When Co2HfSi2 in #139 (under +3.6% shear between [100] and [001]) is calculated with DFT-HSE06, the calculated bandgap is 0.00 eV.
We ran DFT-HSE06 on Sc3AlO in #221 and found that its mean atomic volume is 16.6 Å^3/atom.
When Ba2TeBr2 in #166 is calculated with HSE06+D3(BJ), the calculated bandgap is 3.45 eV.
We ran DFT (LDA) on TiNb3 in Fm-3m and found that its mean atomic volume is 16.7 Å^3/atom.
When HfTaNbC2 in #44 ((001) plane strained biaxially by -1%) is calculated with MACE-MPA-0 (machine-learned potential), the strain-induced change in total energy is 3.988 meV per atom and the avg. in-plane stress (+ = tension) is -4.746 GPa.
We ran DFT-r2SCAN on CdLa2PbO6 in #146 and found that its mean atomic volume is 15.3 Å^3/atom.
When KNa2Sb in #160 is calculated with PBEsol on HSE06 bands + spin-orbit coupling, the spherically averaged electron mobility μn (300 K) is 424.8 cm²/Vs, the basal-plane component of the electron mobility tensor at 300 K is 445.6 cm²/Vs, the μn (∥ c, T = 300 K) is 383.1 cm²/Vs, the direction-averaged hole drift mobility at 300 K is 27.91 cm²/Vs, the μh in the basal plane at 300 K is 41.07 cm²/Vs and the hole mobility along the c axis at 300 K is 1.580 cm²/Vs.
When CsK2ScP2O8 in #164 (under uniaxial strain of -2.4% in the [11-20] direction) is calculated with DFT-r2SCAN, the mean lateral strain ε_lat is 0.889 %.
We ran DFT-HSE06 on La2SnSe in P4/mmm and found that its formation energy from the elements is -1.57 eV atom⁻¹.
We ran SevenNet-l3i5 (machine-learned potential) on CdZn4Se4Te in #160 and found that its Voigt–Reuss–Hill shear modulus is 17.76 GPa, its Young's modulus (Voigt–Reuss–Hill average) is 47.68 GPa, its second-order elastic constant C11 is 74.63 GPa, its second-order elastic constant C12 is 35.37 GPa, its second-order elastic constant C13 is 34.89 GPa and its second-order elastic constant C33 is 96.30 GPa.
We ran vdW-DF-cx on Cd2YAsO6 in R3 and found that its formation energy from the elements is -1.99 eV atom⁻¹.
When Cu2InGaS4 in #82 is calculated with WC, the mean atomic volume is 19.9 Å^3/atom.
When Ca2MgF6 in #139 is calculated with PET-MAD-S 1.6 (machine-learned potential), the second-order elastic constant C11 is 187.8 GPa, the second-order elastic constant C12 is 17.27 GPa, the second-order elastic constant C13 is 51.04 GPa, the second-order elastic constant C33 is 92.98 GPa and the second-order elastic constant C44 is -99.46 GPa.
When zinc orthosilicate phase III ((010) plane strained biaxially by -1%) is calculated with DFT-PBEsol (remark: without LO-TO splitting), the top zone-centre optical mode is 1000 cm^-1.
We ran AM05 on Hf2Au3Li in P4mm (remark: doubtful: it includes the strain energy of another functional's geometry) and found that its formation energy from the elements is -0.41 eV atom⁻¹.
We ran DFT-PBEsol on Cd4HgSTe4 in R3m and found that its formation energy from the elements is -0.36 eV atom⁻¹.
When Sr4Sb3AsH4 in #8 is calculated with DFT-r2SCAN, the average As nearest-neighbor distance is 1.546 Å and the average Sb nearest-neighbor distance is 1.750 Å.
We ran DFT (LDA) on Ni2CuIn in #123 and found that its mean atomic volume is 12.3 Å^3/atom.
We ran SevenNet-0 (machine-learned potential) on CaZrN2 in R-3m (at 8 GPa) and found that its mean atomic volume is 12.9 Å^3/atom.
When SO2 (sulfurous anhydride) in #19 is calculated with PET-OMat-S+D3(BJ) (machine-learned potential) (remark: without LO-TO splitting), the top zone-centre optical mode is 1250 cm^-1. Experiment gives SO2 (Aea2) a highest zone-centre phonon of 1322 cm⁻¹ (infrared absorption).
When VMo3N4 in #187 (under +3.6% shear between [0001] and [1-100]) is calculated with DFT-r2SCAN, the mean density of states in a window of roughly ±0.2 eV centred on EF is 0.348 states/eV per atom, the strain-induced change in total energy is 9.443 meV per atom and the shear stress is 8.778 GPa.
We ran DFT-PBEsol on LaScTa2O8 in #5 and found that its incompressibility is 147 GPa.
When Ti5In in P-62m (-0.5% biaxial strain in the (0001) plane) is calculated with DFT-r2SCAN, the out-of-plane strain normal to (0001) is 0.316 %.
We ran DFT-PBEsol on Cu2ZnSnS4 in I-4 and found that its mean atomic volume is 19.4 Å^3/atom. Measurements on Cu2ZnSnS4 (I-4) find a volume of 20.02 Å³/atom (293 K, diffraction).